Calculated properties

Q: What does GGA-PBE give for a scheelite-type barium tungsten oxide(001) slab in I4₁/a (film 9.7 angstroms in thickness)?
A: The conduction band minimum below the vacuum level is 2.43 eV.

Q: What does vdW-DF-C09 give for a two-dimensional crystal of orthorhombic germanium(II) sulfide in Pnma (2L)?
A: The conduction-band effective mass is 1.86 m₀.

Task: estimate the AM05 result for a neutral native Ru interstitial (Ruᵢ) in Ru₂Zr₄N in Fd-3m (28-atom host supercell, chemical potentials taken from the elemental phases) (remark: doubtful: it includes the strain energy of another functional's geometry).
Answer: E_f 4.36 eV

Q: What does PET-OMat-S (machine-learned potential) give for a B3 aluminium arsenide(110) slab (film 10.1 angstroms in thickness)?
A: The γ_surf is 0.71 J m-2.

Task: estimate the HSE result for a two-dimensional crystal of diantimony triselenide.
Answer: calculated band gap Eg 0.96 eV

Q: What does DFT-LDA give for Ge at the Si position (GeSi) (site 1 of 2) in ZnMgSi₂O₆ in R3 (on 1 of 8 sublattice sites)?
A: The length of lattice vector a is 4.746 Å, the c is 13.56 Å, the mean dopant-site bond length (CN = 6) is 1.884 Å and the volumetric strain based on volume per atom is 1.263 %.

Q: What does SevenNet-l3i5 (machine-learned potential) give for a baddeleyite-type hafnium(IV) oxide(001) slab (film 7.8 angstroms in thickness)?
A: The γ_surf is 1.22 J m-2.

Task: estimate the PBE+D3(BJ) result for Bi substituting for Sn in ZrSnS3Se in P3m1 (1 in 4).
Answer: ΔE_sub 1.21 eV

Task: estimate the HSE result for ScCu3In2O6 in C2/m.
Answer: calculated band gap Eg 2.41 eV

Q: What does PBE+D3 give for a Cd₂CaAs₂(11-20) slab in P-3m1 (film 8.9 angstroms in thickness)?
A: The conduction band minimum below the vacuum level is 3.87 eV.

Task: estimate the r²SCAN result for Ge₇Si₅ in Cm.
Answer: length of lattice vector a 14.62 Å, lattice constant b 3.921 Å and c 9.380 Å

Task: estimate the GGA-PBE result for TiSnS4 in P2/m.
Answer: density of states within about 0.2 eV of the Fermi energy 0.166 states/eV per atom

Q: What does BLYP give for the (111) surface of W3Ag in Pm-3m (4.6 Å film) (remark: doubtful: it includes the strain energy of another functional's geometry)?
A: The γ_surf is 1.70 J m-2.

Q: What does PBE+D3(BJ) give for the (11-20) surface of LiBSe2 in P3m1 (7.0 Å film)?
A: The ionization potential (IP) is 4.75 eV.

Q: What does GGA-PBE give for Sb at the Pb position (SbPb) in a sheet of plumbous bromide (with 25% antimony)?
A: The ionization potential (IP) is 5.18 eV.

Q: What does GGA-PBEsol give for a neutral B vacancy defect (VB) (site 3 of 3) in Al₃MgB₈ in Pmmm (supercell of 48 atoms)?
A: The mean radial displacement of the defect's first coordination shell (positive outward) is 0.091 Å and the largest atomic shift in the host crystal is 0.133 Å.

Experimentally, AlFe2B2 (Cmmm) has a saturation moment per atom of 0.5 μB (orthorhombic AlFe2B2 type, powder, SQUID magnetometry).
Task: estimate the GGA-PBEsol result for AlFe₂B₂ MAB phase.
Answer: magnetic moment per atom 0.49 μ_B/atom

Q: What does PBE+D4 give for a two-dimensional crystal of BiSbTe₃ in P2₁/m (layer number N = 1)?
A: The ionization potential (IP) is 5.11 eV.

Task: estimate the GGA-PBE result for a sheet of SnPtSSe3 in C2/m (1 layer) (remark: doubtful).
Answer: conduction band minimum below the vacuum level 4.58 eV

Task: estimate the GGA-PBE result for a neutral Ta-on-Nb antisite defect (TaNb) (site 1 of 2) in Al₉Nb₂TaTi₄ in Pmmm (supercell of 32 atoms).
Answer: density of states within about 0.4 eV of the Fermi energy 0.602 states/eV per atom

Task: estimate the GGA-PBEsol result for a MoW₆(110) slab in C2/m (film 8.7 angstroms in thickness).
Answer: mean NN distance 2.614 Å, extent of the slab's atomic coordinates along the surface normal 7.658 Å and shortest interatomic distance d_min 2.522 Å

Task: estimate the PBE+U+D3(BJ) result for a delafossite CuLaO₂(11-20) slab in R-3m (film 7.6 angstroms in thickness) (remark: doubtful: it includes the strain energy of another functional's geometry).
Answer: γ_surf 1.07 J m-2

Task: estimate the revTPSS result for the (100) surface of ZrTiO4 in P21 (9.9 Å film).
Answer: conduction band minimum below the vacuum level 4.59 eV

Task: estimate the LAK result for As at the Se position (AsSe) (site 2 of 3) in SnSSe in P3m1 (on 1 of 12 sublattice sites) (remark: doubtful: it includes the strain energy of another functional's geometry).
Answer: ΔE_sub 1.81 eV